First-principles data

We ran rev-vdW-DF2 on InP (biaxial ε∥ = -2%, (001) plane) and found that its atomic volume is 25.6 Å3/atom. Measurements on unstrained InP (F-43m) find a volume of 25.41 Å³/atom (diffraction).
When ordered Cd₀.₅Mg₀.₅S₀.₇₅Te₀.₂₅ (space group P3m1) is calculated with PET-OMat-S (machine-learned potential), the bulk modulus B0 is 46 GPa.